As measured, La2NiMnO6 (P21/c) has a saturation moment per atom of 0.439 μB (polycrystal, 5 K, magnetization up to 5 T). As measured, La2NiMnO6 (double perovskite) has an ordered moment of 3 μB (ceramic, for Mn, neutron diffraction). r2SCAN+U predicts that rhombohedral La2NiMnO6 has a largest atomic moment of 2.73 μB, a magnetisation of 0.50 T and a lead of parallel spins over the best other order of 25 meV per magnetic atom.

r2SCAN meta-GGA gives trigonal VNiPt7 in P312, no. 149 a largest atomic moment of 1.39 μB, a magnetisation of 0.04 T and a size of the spin polarisation at Fermi level of 48 %.

r2SCAN meta-GGA predicts that orthorhombic CrAl6 in Cmcm, no. 63 has a largest atomic moment of 1.67 μB, a magnetisation of 0.00 T, a size of the spin polarisation at Fermi level of 0.0 % and a lead of parallel spins over the best other order of -8.8 meV per magnetic atom.

r2SCAN meta-GGA predicts that Fe3CdAlB3 in Cmcm (remark: the magnetic order is undecided) has a largest atomic moment of 2.01 μB, a magnetisation of 0.00 T, a size of the spin polarisation at Fermi level of 0.0 % and a lead of parallel spins over the best other order of -3 meV per magnetic atom.

r2SCAN meta-GGA predicts that Ho2LuNi2 in C2/m (remark: 4f moments left out; the magnetic order is undecided) has a largest atomic moment of 0.04 μB, a magnetisation of 0.03 T, a size of the spin polarisation at Fermi level of 15 % and a lead of parallel spins over the best other order of 3 meV per magnetic atom.

Experimentally, SrMnO3 (Pm-3m) has an ordered moment of 2.6 μB (cubic perovskite, for Mn). r2SCAN meta-GGA gives cubic SrMnO3 a largest atomic moment of 2.39 μB, a magnetisation of 0.00 T and a lead of parallel spins over the best other order of -107 meV per magnetic atom.

r2SCAN meta-GGA gives hexagonal GdHTe in P-6m2, no. 187 a largest atomic moment of 6.91 μB, a magnetisation of 0.00 T and a lead of parallel spins over the best other order of -6 meV per magnetic atom.

r2SCAN+rVV10 predicts that CaMnCuP2 in P3m1 has a largest atomic moment of 3.45 μB, a magnetisation of 0.00 T, a size of the spin polarisation at Fermi level of 0.0 % and a lead of parallel spins over the best other order of -55 meV per magnetic atom.

r2SCAN meta-GGA gives tetragonal LaScSi in I4/mmm, no. 139 a largest atomic moment of 0.25 μB, a magnetisation of 0.15 T and a size of the spin polarisation at Fermi level of 61 %.

In the lab, UAs2 (P4/nmm) shows an ordered moment of 1.6 μB (tetragonal, for U, neutron diffraction). r2SCAN meta-GGA gives tetragonal UAs2 in P4/nmm, no. 129 a largest atomic moment of 1.91 μB, a magnetisation of 0.00 T, a size of the spin polarisation at Fermi level of 0.0 % and a lead of parallel spins over the best other order of -27 meV per magnetic atom.

r2SCAN meta-GGA predicts that orthorhombic V3Ge4Si2 in C222, no. 21 (remark: the magnetic order is undecided) has a largest atomic moment of 0.34 μB, a magnetisation of 0.09 T, a size of the spin polarisation at Fermi level of 28 % and a lead of parallel spins over the best other order of 4 meV per magnetic atom.

r2SCAN meta-GGA predicts that HfFeSb in F-43m has a largest atomic moment of 1.52 μB, a magnetisation of 0.20 T, a size of the spin polarisation at Fermi level of 100 % and a lead of parallel spins over the best other order of 23 meV per magnetic atom.

r2SCAN meta-GGA gives CuSnF6 in P-1 a largest atomic moment of 0.80 μB, a magnetisation of 0.00 T and a lead of parallel spins over the best other order of -1 meV per magnetic atom.

r2SCAN+U gives trigonal Bi2MnO6 in P-31c, no. 163 a largest atomic moment of 2.62 μB, a magnetisation of 0.00 T and a lead of parallel spins over the best other order of -11 meV per magnetic atom.

In experiments on PrScGe (I4/mmm), the saturation moment per atom is 0.7833 μB (polycrystal, 2 K, magnetization). r2SCAN meta-GGA gives tetragonal PrScGe in I4/mmm, no. 139 (remark: 4f moments left out) a largest atomic moment of 0.26 μB, a magnetisation of 0.15 T and a size of the spin polarisation at Fermi level of 52 %.

As measured, MnCuAs (Pnma) has an ordered moment of 4.3 μB (for Mn, give or take 0.2, at 6 K, by neutron diffraction, on a single crystal of Cu₀.₉₈Mn₀.₉₆As). r2SCAN meta-GGA predicts that orthorhombic MnCuAs in Pnma, no. 62 has a largest atomic moment of 4.03 μB, a magnetisation of 0.00 T and a lead of parallel spins over the best other order of -241.9 meV per magnetic atom.

r2SCAN meta-GGA gives trigonal Ti2Nb4O2N5 in P-3m1, no. 164 a largest atomic moment of 0.23 μB, a magnetisation of 0.00 T, a size of the spin polarisation at Fermi level of 0.0 % and a lead of parallel spins over the best other order of -2 meV per magnetic atom.

r2SCAN+rVV10 gives tetragonal Ni6InTe2 in I4mm, no. 107 a largest atomic moment of 0.25 μB, a magnetisation of 0.00 T, a size of the spin polarisation at Fermi level of 0.0 % and a lead of parallel spins over the best other order of 0.0 meV per magnetic atom.

r2SCAN meta-GGA gives ZrMnFeSi2 in I-4m2 a largest atomic moment of 2.75 μB, a magnetisation of 0.78 T, a size of the spin polarisation at Fermi level of 29 % and a lead of parallel spins over the best other order of 57 meV per magnetic atom.

r2SCAN meta-GGA predicts that ZrCd2 in I4/mmm (remark: the magnetic order is undecided) has a largest atomic moment of 0.18 μB, a magnetisation of 0.00 T, a size of the spin polarisation at Fermi level of 0.0 % and a lead of parallel spins over the best other order of -2 meV per magnetic atom.

In experiments on GdIr2 (Fd-3m), the saturation moment per atom is 2.3 μB (MgCu2 type, 0 K). r2SCAN meta-GGA gives GdIr2 in Fd-3m a largest atomic moment of 7.11 μB, a magnetisation of 1.52 T, a size of the spin polarisation at Fermi level of 14 % and a lead of parallel spins over the best other order of 18 meV per magnetic atom.

r2SCAN+rVV10 predicts that trigonal Mn2SCl2 in P-3m1, no. 164 has a largest atomic moment of 4.36 μB, a magnetisation of 0.00 T and a lead of parallel spins over the best other order of -62 meV per magnetic atom.

r2SCAN meta-GGA predicts that tetragonal Y5Ni2Sn in I4/mcm, no. 140 has a largest atomic moment of 0.04 μB, a magnetisation of 0.02 T and a size of the spin polarisation at Fermi level of 0.0 %.

r2SCAN meta-GGA gives tetragonal NpAl2Si in P4/mmm, no. 123 a largest atomic moment of 3.34 μB, a magnetisation of 0.00 T, a size of the spin polarisation at Fermi level of 0.0 % and a lead of parallel spins over the best other order of -63.9 meV per magnetic atom.